Simulation summary

| formula | symmetry | case | measured | method | remark | result |
|---|---|---|---|---|---|---|
| aluminium monoselenide | C2/m | sheet, 1-layer slab | - | r2SCAN | - | electron affinity 3.37 eV |
| AgCu2TiW | I4mm | - | - | PBEsol | - | DOS within ~0.2 eV of EF 0.857 states/eV per atom |
| Li2NbO6Sb | R-3 | - | - | HSE06@PBE | - | computed direct band gap 4.930 eV |
| (11-20)-oriented CdInO4Sc surface | R3m | 8.7 Å slab | - | LDA | doubtful: it includes the strain energy of another functional's geometry | surface energy per unit area 1.23 J/m² |
| (001)-oriented RhRu surface | C2/m | 13.8 Å slab | - | PET-MAD-S 1.6 (machine-learned potential) | - | surface energy per unit area 2.69 J/m² |
| KCaCO3F | P-6m2 | (11-20) surface, 12.9 Å film | - | LDA | - | computed bandgap 3.85 eV |
| CN2Ti3 | P-3m1 | substitutional Hf on the Ti site (next to 6 N), substituted fraction x = 1/12 | - | r2SCAN | doubtful | substitutional energy -0.02 eV |
| (100)-oriented B2Fe2Y surface | I4/mmm | 5.4 Å slab | - | PBE | - | DOS within ~0.2 eV of EF 0.626 states/eV per atom; degree of spin polarisation around EF -28.77 %; maximum atom-resolved spin moment 1.735 μB |
| (110)-oriented ordered SnS1.5Te0.5 surface | Imm2 | 10.9 Å slab | - | PBE | - | computed direct band gap 0.247 eV |
| Ti3MoN2 | Imm2 | (010) surface, 6.3 Å film | - | PBE | - | mean nearest-neighbour distance 2.015 Å; separation of the film's two opposite outermost atomic planes 4.463 Å; shortest interatomic distance 1.954 Å |
| Al2Se3 | Cc | I substituting for Se (site 1 of 3), 1 in 18 | - | PBE+D3(BJ) | doubtful: it includes the strain energy of another functional's geometry | substitutional energy 1.56 eV |
| CGe4Si3 | P3m1 | - | - | r2SCAN | - | DOS within ~0.2 eV of EF 0.078 states/eV per atom |
| Cu2GaSr | R-3m | - | - | LDA | - | DOS within ~0.4 eV of EF 0.440 states/eV per atom |
| trisilicon tetranitride | - | (0001) film, ca. 7 Å thick, outermost nitrogen exchanged for phosphorus | - | PBEsol | - | mean nearest-neighbour distance 1.713 Å; thickness between the outermost atoms 8.107 Å; nearest-neighbor distance between a substituted site and the rest of the film 2.254 Å |
| (10-10)-oriented wurtzite zinc monoxide surface | - | 5.6 Å slab | ionisation energy 7.82 eV ((10-10) face) | RPBE+D3 | - | ionization potential 5.61 eV |
| titanium(IV) oxide | - | (001) film, ca. 14 Å thick, outermost oxygen exchanged for selenium | - | PBEsol | - | mean nearest-neighbour distance 1.883 Å; thickness between the outermost atoms 14.11 Å; nearest-neighbor distance between a substituted site and the rest of the film 2.398 Å |
| (100)-oriented Al2ScTa surface | Pmn2_1 | 5.7 Å slab | - | BLYP | - | computed bandgap 0.00 eV |
| (100)-oriented ordered In0.4Al0.6As surface | I-4m2 | 4.1 Å slab | - | SevenNet-l3i5 (machine-learned potential) | - | surface energy per unit area 0.48 J/m² |
| (010)-oriented AuBiO3 surface | Ama2 | 19.8 Å slab | - | PBE | - | electron affinity 4.63 eV |
| CuOsZr2 | P4/mmm | - | - | PBE | - | DOS within ~0.2 eV of EF 0.806 states/eV per atom; Fermi-surface average of vF 3.231 10⁵ m/s |
| BiGeSbTe4 | C2/m | neutral Ge-site vacancy (site 2 of 2), calculated in a cell of 42 atoms | undoped BiGeSbTe4 (trigonal, R-3m): band gap 0.2 eV | rVV10 | - | computed largest gap near EF 0.409 eV; computed energy gap between occupied and unoccupied states 0.000 eV |
| PbS2Sn | - | sheet | - | PBEsol | - | ionization potential 4.40 eV |
| BiSbSeTe2 | - | neutral Sb vacancy in a sheet, 35-atom cell, from the pure elements | - | PBE+D3(BJ) | doubtful: it includes the strain energy of another functional's geometry | energy of formation 2.71 eV |
| Au9Cd3Pb2Sn | R3 | - | - | MACE-MPA-0 (machine-learned potential) | - | enthalpy of formation -0.10 eV per atom |